Calculated properties

Task: estimate the PBEsol result for NbCu2Pt (P4/mmm).
Answer: elastic constant C13 168.8 GPa, elastic constant C33 191.7 GPa, elastic constant C44 19.80 GPa, Drude plasma energy (mean over directions) 5.331 eV, Drude plasma energy (in the basal plane) 5.829 eV and resistivity times mean free path, ρλ (mean over directions) 6.702 10⁻¹⁶ Ω m²

Task: estimate the PBEsol result for ZrRhAl<sub>5</sub> (P4/mmm).
Answer: volume 16.7 Å³/atom

Q: What does rev-vdW-DF2 give for K<sub>4</sub>AuICl<sub>2</sub> (P2/m)?
A: The volume is 35.7 Å³/atom.

Task: estimate the PET-OMAD-S (machine-learned potential) result for MgSc2Sn (P4/mmm).
Answer: volume 21.5 Å³/atom

Q: What does PET-OMAD-S (machine-learned potential) give for In<sub>3</sub>GaP<sub>4</sub> (P-43m)?
A: The mean lattice thermal conductivity at 300 K is 41.73 W/(m K) and the mean lattice thermal conductivity at 300 K with a single isotope of each element is 42.37 W/(m K).

Task: estimate the HSE12 result for PtNiCuAl<sub>3</sub> (P4mm).
Answer: bulk modulus 161 GPa

Q: What does BEEF-vdW give for Cu<sub>2</sub>HfP<sub>2</sub> (P-3m1)?
A: The density of states within about 0.2 eV of the Fermi level is 0.121 states/eV per atom.

Task: estimate the LDA+SOC result for InP (-1% biaxial strain in the (110) plane).
Answer: calculated smallest direct gap 0.578 eV
In experiments on unstrained InP (cubic (-43m), F-43m), the band gap is 1.35 eV.

Q: What does LDA give for Al<sub>4</sub>NP<sub>3</sub> (P3m1)?
A: The electron effective mass is 0.20 m_e.

Q: What does r²SCAN give for SiGe (P-6m2) (remark: doubtful: two programs disagree under PBEsol)?
A: The mean lattice thermal conductivity at 300 K is 84.81 W/(m K) and the lattice thermal conductivity along the c axis at 300 K is 67.74 W/(m K).

Task: estimate the MS0 result for SrH<sub>4</sub>O<sub>2</sub>Cl<sub>2</sub> (C2/m).
Answer: formation energy -1.58 eV/atom
Experiment gives SrH4O2Cl2 (C2/c) a formation enthalpy of -1438 kJ/mol (298 K).

Q: What does EAM (force field) give for PtAg3 (Pm-3m) (+2% uniaxial strain along [001]) (remark: without LO-TO splitting)?
A: The highest zone-center phonon is 192 cm-1.

Q: What does PET-OMAD-S (machine-learned potential) give for W<sub>5</sub>NbAl<sub>2</sub> (P-4m2)?
A: The lowest optical phonon at the zone centre (negative if imaginary) is 107.1 cm⁻¹.

Task: estimate the mBEEF result for Hf3S4Te2 (C2/m) (+1% biaxial strain in the (100) plane).
Answer: density of states within about 0.2 eV of the Fermi level 0.098 states/eV per atom

Q: What does PBEsol give for ZnInGaS<sub>4</sub> (I-4)?
A: The elastic Debye temperature is 293.0 K.

Task: estimate the PBEsol result for CsLiMnTe2 (I-4m2) (-0.8% biaxial strain in the (001) plane) (remark: not the ground state).
Answer: magnetic moment 1.00 μB/atom

Q: What does r²SCAN give for CdMg<sub>3</sub>Te<sub>4</sub> (Pmm2)?
A: The calculated band gap is 2.46 eV.
Experimentally, CdMg3Te4 (alloy, F-43m) has a band gap of 2.8 eV (film).

Task: estimate the r²SCAN result for 2H-ScCuO<sub>2</sub> (+3.38% shear strain between [0001] and [11-20]).
Answer: energy relative to the unstrained cell 0.936 meV/atom and shear stress 0.681 GPa

Task: estimate the evGW0@r2SCAN result for chalcopyrite ZnGeAs2 (I-42d) (-3% uniaxial strain along [100]).
Answer: calculated smallest direct gap 1.125 eV
Measurements on unstrained ZnGeAs2 (I-42d) find a band gap of 1.15 eV.

Q: What does MACE-MPA-0+D3(BJ) (machine-learned potential) give for LuTaO<sub>4</sub> (I4<sub>1</sub>/a)?
A: The volume is 11.8 Å³/atom.
Measurements on LuTaO4 (P2/c) find a volume of 11.92 Å³/atom (diffraction).

Task: estimate the PBEsol result for Fe<sub>3</sub>Pt<sub>6</sub>MnNi<sub>2</sub> (C2/m) (remark: not the ground state).
Answer: density 15.64 g/cm³, mean distance to the nearest neighbour 2.621 Å, lattice constant a 7.644 Å, lattice constant b 7.320 Å, lattice constant c 6.052 Å and β of the conventional cell 108.7 °

Q: What does LDA (VWN) give for W2Mo2Si5Ge3 (I4mm)?
A: The density of states within about 0.4 eV of the Fermi level is 0.175 states/eV per atom.

Task: estimate the PBEsol result for La<sub>2</sub>ZnGe (Fm-3m).
Answer: calculated band gap 0.00 eV

Q: What does PBEsol give for Ti<sub>2</sub>AgB<sub>2</sub> (Cmmm) (remark: without LO-TO splitting)?
A: The highest zone-center phonon is 877 cm-1.